Computed values

We ran HISS on InBNAs (space group R3m) (remark: doubtful) and found that its calculated band gap is 0.5 eV.

When Sc2ZrS4 (space group Cmmm) is calculated with HSE12s, the calculated band gap is 0.0 eV.

We ran DD-r2SCANH+SOC on CsSnF3 (space group R3c) and found that its calculated band gap is 6.7 eV.

We ran rMS-RPBEl on SrInGaSe4 (space group I222) and found that its calculated band gap is 2.3 eV.

When Rb2PdCd2Cl8 (space group C2/m) is calculated with DFT (PBEsol), the calculated band gap is 1.9 eV.

When cristobalite-type PNO (space group I2_12_12_1) is calculated with HSE06 hybrid DFT, the calculated band gap is 6.8 eV.

When Mg3HgZn2Te6 (space group P3m1) is calculated with DFT-LDA, the calculated band gap is 0.7 eV.

When gallium(III) nitride (GaN) (uniaxial strain ε = +1.2% along [11-20]) is calculated with evGW0@r2SCAN (remark: doubtful: the result may have an error that comes from the set-up or the analysis), the calculated band gap is 3.3 eV. Experiment gives unstrained GaN (2H, P63mc) a band gap of 3.39 eV (direct).

When MgCd4ZnS6 (space group P3m1) is calculated with r2SCAN meta-GGA, the calculated band gap is 1.9 eV.

When BaCu4As2 (space group R-3m) is calculated with HSE06 hybrid DFT, the calculated band gap is 0.0 eV.

When Ba2SrZr3O9 (space group P3m1) is calculated with DSH, the calculated band gap is 6.0 eV.

When lithium stannate (Li2SnO3) (space group Cmmm) is calculated with DD-r2SCANH+SOC, the calculated band gap is 5.6 eV.

We ran HSE06 hybrid DFT on BaSrSn2N4 (space group I-4) and found that its calculated band gap is 2.3 eV.

We ran M06-SX on CaYAgIn (space group F-43m) and found that its calculated band gap is 0.0 eV.

We ran AM05 on TaMo7 (space group P4/mmm) and found that its calculated band gap is 0.0 eV.

When NaBC (space group P6_3/mmc) is calculated with HSE06 hybrid DFT, the calculated band gap is 1.7 eV.

When Cu4ZnAl (space group C2/m) (+1.5% biaxial strain in the (100) plane) is calculated with HSE06 hybrid DFT, the calculated band gap is 0.0 eV.

When Lu6TeO12 (space group R-3) is calculated with DFT (PBEsol), the calculated band gap is 2.5 eV.

We ran HSE06 hybrid DFT on LaPd2Al (space group P6_3/mmc) and found that its calculated band gap is 0.0 eV.

We ran SCAN+rVV10 on WCo3In2 (space group P4/mmm) and found that its calculated band gap is 0.0 eV.

When BaScGeF (space group P4/nmm) (+1% (110) biaxial strain) is calculated with DD-r2SCANH, the calculated band gap is 1.6 eV.

We ran mBEEF on Sc2Fe3Ir (space group R-3m) and found that its calculated band gap is 0.0 eV.

When ordered Ga0.5Al0.5N (space group R3m) is calculated with B3LYP, the calculated band gap is 4.5 eV.

When V4NbB4 (space group I4/m) (on the lattice of V4NbC4) is calculated with DFT-LDA, the calculated band gap is 0.0 eV.

We ran AM05 on SrRuRhP2 (space group I-4m2) and found that its calculated band gap is 0.0 eV.

When ZnO (space group F-43m) is calculated with HSE06@PBE, the calculated band gap is 2.5 eV. Measurements on it find a band gap of 3.27 eV (zinc blende).

When Sn2TiO4 (space group P4_2/mbc) is calculated with HSE06 hybrid DFT, the calculated band gap is 2.1 eV. In experiments on it, the optical gap is 1.5 eV (roughly, the onset of the photovoltage, at an unstated temperature, by surface photovoltage spectroscopy, on a powder).

When LaAgN (space group P4/nmm) is calculated with HSE06 hybrid DFT, the calculated band gap is 0.0 eV.

When Na4RaP2 (space group R-3m) (uniaxial strain ε = -1% along [1-100]) is calculated with DFT-LDA, the calculated band gap is 0.6 eV.

When WRuCu2 (space group I-4m2) is calculated with DFT-LDA, the calculated band gap is 0.0 eV.

When BaFeSO6 (space group P312) is calculated with PBEsol+SOC (remark: doubtful: the gap is so narrow that the bands may be crossed or inverted), the calculated band gap is 0.1 eV.

We ran DD-RSH-CAM on MgHgZn2S4 (space group R3m) and found that its calculated band gap is 2.5 eV.